With LDA, we obtain for TiHI (#194) (remark: doubtful) a mean atomic volume of 21.5 Å³/atom.
Calculations on Sn3GeO8 (#8) with PBEsol yield a mean atomic volume of 13.0 Å³/atom.
With PBE0@PBE, we obtain for CsLuS2 (R-3m) a computed E_gap of 3.70 eV.
Calculations on HfW3C2N2 (#25) with PBEsol yield a D(E) averaged from about 0.2 eV below to about 0.2 eV above E_F of 0.448 states/eV per atom.
With PBEsol, we obtain for TiMoNi2Si2 (#26) a crystal density of 6.990 g/cm^3, an average nearest-neighbour interatomic distance of 2.358 Å, an a-axis lattice constant of 3.587 Å, a unit-cell edge length b of 6.956 Å, a unit-cell edge length c of 6.043 Å and an average of the 4 shortest interatomic distances from the Ni site of 2.285 Å.
Calculations on WMoO4 (P-6m2) with PBE+D3(BJ) (remark: doubtful) yield a mean electronic dielectric constant ε_∞ of 9.312 and an orientationally averaged refractive index in the long-wavelength limit of 3.052.
Calculations on cubic barium stannate (#221) ((111)-plane biaxial strain: +2%, cell clamped out of plane) with PBEsol yield an average nearest-neighbour interatomic distance of 2.258 Å, a shortest Sn–neighbor distance in the first coordination shell of 2.089 Å and a maximum first-shell bond length around tin of 2.089 Å.
Calculations on TaW6 (#69) (under biaxial strain of -2% in the (010) plane) with EAM (force field) yield a mean atomic volume of 15.7 Å³/atom.
With rev-vdW-DF2, we obtain for C (R-3m) (-1% biaxial strain in the (0001) plane) a mean atomic volume of 8.8 Å³/atom. In experiments on unstrained C (Fd-3m), the volume is 5.67 Å³/atom (303 K, diffraction).
Calculations on a sheet of In2ClBr (+3% biaxial strain in its plane) with PBEsol yield a directionally averaged hole effective mass (harmonic mean) of 0.434 m0, an energy relative to the unstrained structure of 4.825 meV atom⁻¹ and a mean in-plane 2D stress (positive = tensile) of 0.600 N/m.
Calculations on Ru2Ir2Cu3Al7 (#99) with LDA (remark: doubtful: it includes the strain energy of another functional's geometry) yield a formation enthalpy of -0.60 eV atom⁻¹.
With PBE+U, we obtain for Eu2ZnGa6Pb4 (#139) a total magnetic moment per atom of 1.09 μB/atom.
Calculations on Mo4Se5Te3 (#156) with HSE06@PBE yield a computed direct band gap of 1.390 eV.
Calculations on Au2Cu2In3Sn (#25) with optB88-vdW yield a D(E) averaged from about 0.2 eV below to about 0.2 eV above E_F of 0.332 states/eV per atom.
Calculations on SnSi2C3 (P63mc) with LDA yield a CBM effective mass of 0.66 m0.
With PBEsol, we obtain for body-centered cubic barium a D(E) averaged from about 0.4 eV below to about 0.4 eV above E_F of 1.393 states/eV per atom, a Drude plasma energy ħω_p averaged over directions of 3.027 eV and a ρ_0λ averaged over transport directions of 22.87 10⁻¹⁶ Ω m².